Calculated properties

| compound | functional | volume [Å³ per atom] | lab value |
|---|---|---|---|
| 2H-molybdenum(IV) telluride | rev-vdW-DF2 | 25.4 | volume = 24.96 Å³/atom (diffraction) |